Formula; Space group; Theory; Result; experiment
Sc2H3P3O9; P6_3/m, No. 176; DFT-PBE; volume per atom 14.5 A^3/atom; volume = 13.52 Å³/atom (293 K, diffraction)
Ir3VO6; R3, No. 146; DFT-PBEsol; calculated band gap E_g 0.15 eV; -